When Mn2As3O6Br [P2/c] is calculated with r²SCAN+U+rVV10, the shear modulus is 16 GPa and the Young's modulus is 41 GPa.
We ran r2SCAN on the AlFe4Si3(100) surface [P4/mmm] (spin-restricted) and found that its surface energy is 2.42 J/m².
We ran r²SCAN+rVV10 on Ca2Cl3F [C2/m] and found that its calculated band gap is 5.49 eV.
When La2MgGeO6 [R-3] is calculated with HSE06, the calculated least direct gap is 6.08 eV.
We ran r2SCAN on Sb8Te9 [R-3m] and found that its bulk modulus is 23 GPa.
We ran r2SCAN on a neutral N vacancy defect (v_N) in Hf3N8Y5 [R-3m] (at the N-rich extreme) and found that its formation energy is 4.39 eV.
We ran r2SCAN on the (010) surface of Ga16Al16As31P [Fmm2] and found that its surface energy is 0.79 J/m².
We ran r2SCAN on a neutral N vacancy defect (v_N) in lithium zirconium nitride [P-3m1] and found that its change of the net moment by a vacancy is 0.00 μB.
We ran r2SCAN on Bi4MgO9 [P2/c] and found that its formation energy is -1.30 eV per atom.
When the Cd3Se4Zn(211) surface [P-43m] is calculated with r²SCAN+rVV10, the surface energy is 0.65 J/m².
When GeSc2Te4 [C2/m] is calculated with r²SCAN+rVV10, the net magnetic moment is 0.00 μB per atom.
When Ga3N4Sc [Cm] is calculated with HSE06 with spin-orbit coupling where it matters, over all directions, the mean electron effective mass is 0.24 electron masses.
When ZnAl2S4 [Fd-3m] is calculated with DD-r²SCANH with spin-orbit coupling, the calculated band gap is 3.91 eV. When ZnAl2S4 (Fd-3m) is measured, the band gap is 3.5 eV (single crystal, 300 K, optical absorption edge).
We ran r2SCAN on the Au7CaSr12(4-1-32) surface [R-3] and found that its work function is 2.65 eV.
When HfPd5 [C2/m] is calculated with r²SCAN+rVV10, the calculated band gap is 0.00 eV.
When the (101) surface of Zn2GeTe4 [I-42m] is calculated with RPBE, the adsorption energy of H by RPBE is 0.65 eV.
We ran r2SCAN on the Cl3La3O7Si2(001) surface [P21] and found that its surface energy is 0.65 J/m².
We ran r2SCAN on Mo2Ti2V [R-3m] and found that its shear modulus is 49 GPa and its Young's modulus is 134 GPa.
When the B2 ruthenium monosilicide(110) surface is calculated with PBEsol, the surface energy is 1.90 J/m².
When Mn2P2Sr [I4/mmm] is calculated with r2SCAN, the volume is 19.8 Å³ per atom.
When LaMgPdSi2 [I-4m2] is calculated with r2SCAN, the density is 5.60 g/cm³, the energy above competing phases is -14 meV/atom, the cohesive energy is 4.61 eV/atom and the states at Fermi level is 0.25 per eV per atom.
We ran r²SCAN+rVV10 on the indium gallium zinc oxide(001) surface [P21/m] and found that its semilocal ionisation energy is 6.58 eV and its semilocal electron affinity is 4.92 eV.
When Au2CLa6 [P21/c] is calculated with r2SCAN, the volume is 30.2 Å³ per atom.
When the CuInY(20-21) surface [P-62m] is calculated with r2SCAN, the surface energy is 1.28 J/m².
We ran the study of doping limits (r²SCAN, against HSE06's band edges) on Al2C [P63/mmc] and found that its n-type doping limit below the conduction-band bottom is -1.22 eV and its p-type doping limit above the valence-band top is -0.08 eV.
We ran a hydrogen-like model (on r²SCAN+rVV10's band mass) on a H interstitial (H_i) in Ca6GaN5 [P63/mcm] (remark: a hydrogen-like estimate) and found that its defect's deepest level by DD-RSH-CAM, from the nearer band edge is 0.03 eV and its interstitial hydrogen's donor level below the conduction-band bottom, by DD-RSH-CAM is 0.03 eV.
We ran r²SCAN+rVV10 on Ga2STe [P-6m2] and found that its volume is 25.8 Å³ per atom.
When Cu2O5Ru [I4mm] is calculated with r²SCAN+U+rVV10, the volume is 15.9 Å³ per atom.
We ran r²SCANh on Au7GaO32Sr20 [I-42m] and found that its calculated band gap with spin-orbit coupling is 2.75 eV, its density is 6.90 g/cm³ and its energy above competing phases is 21 meV/atom.
We ran the study of doping limits (r²SCAN, against HSE06's band edges) on Ag2CdGeTe4 [I-4] and found that its p-type doping limit above the valence-band top is 0.03 eV and its n-type doping limit below the conduction-band bottom is 0.21 eV.
When Mn8CoNi9Al18 [C2/m] is calculated with r2SCAN, the bulk modulus is 115 GPa.
When the CdHgMg2Se4(001) surface [I-42m] is calculated with r²SCAN+rVV10, the semilocal electron affinity is 4.53 eV and the semilocal ionisation energy is 6.03 eV.